Simulation summary

With r2SCAN+U, we obtain for In3CrO6 [R-3] (remark: the magnetic order is undecided) a largest atom-resolved magnetic moment of 2.48 μB, a volume magnetization μ_0M of 0.00 T and an energetic preference for ferromagnetism over the lowest-lying alternative ordering of -1.6 meV per magnetic atom.
Calculations on MgZn₃O₄ [P4̄3m, no. 215] with HSE06 yield a lattice thermal conductivity along the most conductive direction at 300 K from the Boltzmann transport equation with HSE06 of 37.59 W m-1 K-1.
Calculations on Ag₂Ga₂TeSe₃ [C2, no. 5] (temperature: 300) with Boltzmann equation in the hybrid HSE06 yield a mean phonon thermal conductivity at 300 K from Boltzmann transport with the HSE06 hybrid functional of 1.14 W m-1 K-1, a HSE06 Boltzmann-transport lattice thermal conductivity κ_l along the poorest-conducting direction at 300 K of 1.09 W m-1 K-1, a HSE06 Boltzmann-transport lattice thermal conductivity anisotropy (highest/lowest direction) at 300 K of 1.13, a HSE06-BTE average phonon linewidth normalized by frequency at 300 K of 4.20 % and a HSE06 BTE fraction of phonon thermal conductivity arising from intermode tunneling at 300 K of 9.00 %.
With r2SCAN+DMFT on the frontier bands at 600 K, we obtain for spinel LiTi2O4 [Fd-3m] (bands: r2scan, kelvin: 600) a z component of the instantaneous local moment in frontier-band DMFT of 0.70 μB.
With r2SCAN+rVV10, we obtain for Sc₂TeS₂ [P3̄m1, no. 164] a lattice thermal conductivity along the most conductive direction at 300 K (BTE, r2SCAN) of 2.24 W m-1 K-1.
Calculations on Nb₂FeB₂ [P4/mbm, no. 127] with r2SCAN, with independent particles yield a film extinction coefficient at 365 nm of 2.54 and a film refractive index at 365 nm of 3.05.
Calculations on CrMnSi₂ [P2₁, no. 4] (gap: HSE06, wavelength: 365, period: 100, width: 30, height: 150) with an index that was given by hand (remark: with an index that was given by hand) yield an extinction ratio of the wire-grid polariser at a wavelength of 365 nm of 27.8 dB, a 365 nm transmittance as a wire-grid polarizer of 67 %, a film refractive index at 365 nm of 2.09 and a film extinction coefficient at 365 nm of 2.90.
With HSEsol, we obtain for InAsS₄ [I4̄, no. 82] an ion-clamped dielectric constant of 5.11, a frequency of the lowest Γ-point optical mode of 75 cm-1 and a highest Γ-point phonon frequency including LO–TO splitting of 451 cm-1.
With r²SCAN, we obtain for Si₂TeS [P2₁/m, no. 11] a K_0 of 19 GPa.
Calculations on chalcopyrite CdGeP₂ [I4̄2d, no. 122] with r2SCAN, Reuss's bound at 300 K yield a Reuss bulk modulus K_R at 300 K (r2SCAN) of 71.8 GPa.
With r2SCAN with the gap of HSE06, with independent particles, we obtain for KScMo₂O₈ [P3̄m1, no. 164] a film extinction coefficient at 532 nm of 0.00 and a film refractive index at 532 nm of 1.91.
Calculations on ScZrN₂ [P4/mmm, no. 123] with r²SCAN yield a magnetization M of 0.00 μB/atom.
Calculations on Mg₂VBr₆ [C2/m, no. 12] with Boltzmann equation in r2SCAN+U+rVV10 yield a κ_C/(κ_P + κ_C) at T = 300 K (r2SCAN+U phonon BTE) of 3.00 %, a κ_L,max/κ_L,min (300 K, r2SCAN+U+vdW) of 8 and a vdW-corrected r2SCAN+U average fractional phonon linewidth at 300 K of 2.0 %.
Calculations on Nb₂WMo [Fm3̄m, no. 225] with r2SCAN, for the best-conducting or the mean polarisation (remark: above a zero of ε1 at 2.14 eV that is too damped to count) yield an E_pl of the lowest plasmon mode (best-conducting or average polarization) of 11.99 eV.
With Boltzmann equation in r2SCAN+rVV10, we obtain for tetragonal TlS [I4/mcm] a r2SCAN BTE mode-averaged phonon linewidth normalized by frequency at 300 K of 8.09 %.
With r²SCAN, we obtain for Ta₈Mo [I4/mmm, no. 139] a magnetization M of 0.00 μB/atom.
Calculations on CaY₂Ge₄O₁₂ [Cmme, no. 67] with r2SCAN with independent particles and HSE06's gap, at long wavelengths yield an IPA birefringence Δn(0) in the static limit of 0.018 and a static refractive index in the independent-particle approximation of 1.77.
With r²SCAN, we obtain for Ti3TlC [Pm-3m] a K_0 of 155 GPa.
Calculations on Ba3GeO [Pnma] with r²SCAN yield a lattice thermal conductivity along the a axis at 300 K from the Boltzmann transport equation with r2SCAN of 1.05 W m-1 K-1, a r2SCAN lattice thermal conductivity κ_L in the b direction at 300 K from the phonon Boltzmann equation of 1.11 W m-1 K-1, a c-axis lattice thermal conductivity at 300 K from the Boltzmann transport equation with r2SCAN of 1.15 W m-1 K-1, a MFP below which phonons contribute 50% of κ_lat at 300 K (r²SCAN, BTE) of 9.4 nm, an average LTC at 300 K excluding isotope scattering, from r2SCAN Boltzmann transport calculations of 1.11 W m-1 K-1 and a 4-phonon to total scattering rate ratio for heat-carrying modes (phonon BTE, r2SCAN, 300 K) of 10.8 %. Measurements on it find a thermal conductivity of 0.77 W/(m K) (polycrystal, 80.4% dense, 300 K, less the electrons' part, laser flash).
With r²SCAN, we obtain for C(111) surface [Fd3̄m, no. 227] a surface energy per unit area of 6.17 J/m². As measured, it has a surface energy of 5.5 J/m² (diamond, single crystal, (111) face).
With r2SCAN, from the optical spectrum, we obtain for A15 Ti₃Au a plasma frequency of the Drude term of 2.64 eV.
With r²SCAN, we obtain for Hf6C [P-31m] a magnetization M of 0.00 μB/atom.
With TASK, we obtain for Rb2CdSnO4 [I-4] a TASK-calculated energy separation between the lowest direct gap and the fundamental gap of 0.00 eV.
Calculations on CaFe₃Si₄O₁₂ [C2, no. 5] with PBEsol+DMFT at 600 K with no U on the anions, paramagnetic, at long wavelengths yield a static electronic refractive index (DFT+DMFT) of 1.79.